DFT results

YPd6Ga4 (P-6m2) / optB88-vdW / density of states within about 0.4 eV of the Fermi energy 0.408 states/eV per atom
Ca2LaAu2 (P4/mbm), (100) surface, 11.8 Å film / r2SCAN (remark: doubtful) / density of states within about 0.2 eV of the Fermi energy 0.721 states/eV per atom
tetragonal HfW3N2 (P4mm), neutral W vacancy (site 3 of 3), 24-atom cell / HSE06 / density of states within about 0.4 eV of the Fermi energy 0.344 states/eV per atom
tetragonal TaCu4Zn5 (P4/mmm) / BEEF-vdW / density of states within about 0.4 eV of the Fermi energy 0.297 states/eV per atom
monoclinic HfTa2Nb2C5(0 1 0) (C2/m), 9.0 Å film / r2SCAN / density of states within about 0.2 eV of the Fermi energy 0.295 states/eV per atom
cubic ZrNiCu4 (F-43m), neutral Zr vacancy, 24-atom cell / r2SCAN / density of states within about 0.4 eV of the Fermi energy 0.530 states/eV per atom
cubic SrYIr4 (F-43m), substitutional Ba impurity at the Sr site, 1 in 4 / r2SCAN / unit cell dimension a 7.635 angstrom / avg. dopant–NN distance (16 neighbors) 3.236 angstrom / relative change in mean atomic volume 0.867 %
orthorhombic HgO / SevenNet-l3i5+D3(BJ) (machine-learned potential) / cell volume per atom 16.8 Å³ per atom [expt.: volume = 16.07 Å³/atom (diffraction)]
Hf2IrPd, (001) film, about 9 Å thick (on the ordered crystal's own axes), with Ni for the outermost Ir / HSE06 / theoretical bandgap energy 0.00 eV
MgPdGa, (10-10) thin film, about 8 Å thick (on the ordered crystal's own axes), with In for the outermost Ga / HISS / theoretical bandgap energy 0.00 eV
NaCa3Bi2H (Immm) / PET-OMat-S (machine-learned potential) / Hill-averaged shear modulus GH 24.24 GPa / VRH Young's modulus 58.41 GPa / Poisson's ratio (Voigt–Reuss–Hill average) 0.205 / longitudinal wave speed cL in a polycrystal 3.650 km s⁻¹ / transverse sound velocity vt of the polycrystalline aggregate 2.224 km s⁻¹ / Debye temperature from elastic constants 243.1 K
monoclinic Li4SeO5(0 0 1) (C2/c), 3.9 Å film / HSE06 / surface energy σ 0.67 J m⁻²
tetragonal ScCoAl5 (P4/mmm), substitutional Mn impurity at the Co site, 1 in 4 / HSE06 / density of states within about 0.4 eV of the Fermi energy 0.297 states/eV per atom
tetragonal Ti3CN2(1 0 0) (P4/nmm), 4.5 Å film / HSE06 (remark: doubtful) / work function Φ 3.39 eV
cubic ZrNiCuZn (F-43m), substitutional Pt impurity at the Ni site, 1 in 8 / TM (remark: doubtful: it includes the strain energy of another functional's geometry) / energy of substitution -0.83 eV
tetragonal MgIr4(1 1 0) (I4/m), 12.9 Å film / HSE06 / theoretical bandgap energy 0.00 eV
monoclinic La3Al4Ge2 (C2/m) / PBEsol / lowest zone-center optical phonon frequency (negative if imaginary) 72.63 cm-1
monoclinic ZnAlAsS (Cm) / mTASK / theoretical bandgap energy 2.92 eV
tetragonal Pt5SnP (P4/mmm), neutral Pt vacancy (11-fold site), 28-atom cell / HSE03 / density of states within about 0.4 eV of the Fermi energy 0.301 states/eV per atom
tetragonal ordered In0.5Ga0.5Sn (P4/mmm) / MS1 (remark: doubtful: the k-mesh, or the interpolation on it, may be too coarse) / density of states within about 0.4 eV of the Fermi energy 0.385 states/eV per atom
Zn2SiO4-V (Imma), Pb substituting for Zn (site 3 of 3), 1 in 8 / LDA (remark: doubtful: it includes the strain energy of another functional's geometry) / energy of substitution 2.41 eV
monoclinic GdGa3O6 (C2/m) / MS1 (remark: doubtful) / directional harmonic mean hole mass ⟨1/mh*⟩⁻¹ 1.734 m_0
alpha-V2O5 (Pmmn) / r2SCAN / unit cell dimension a 3.541 angstrom / unit cell dimension b 11.52 angstrom / c-axis lattice parameter 4.373 angstrom / theoretical density 3.386 g/cm3 / average nearest-neighbour interatomic distance 1.687 angstrom / minimum distance between any two atoms 1.573 angstrom [expt.: a = 11.512, b = 4.371, c = 3.564 Å (alpha, orthorhombic layered, Pmnm setting, X-ray diffraction, on the paper's own axes), density = 3.36 g/cm³ (orthorhombic)]
hexagonal Zr3Ni4Si2(10-10) (P-62m), 5.4 Å film / r2SCAN / average nearest-neighbour interatomic distance 2.428 angstrom / distance between the top and bottom atomic planes of the slab 4.144 angstrom / minimum distance between any two atoms 2.403 angstrom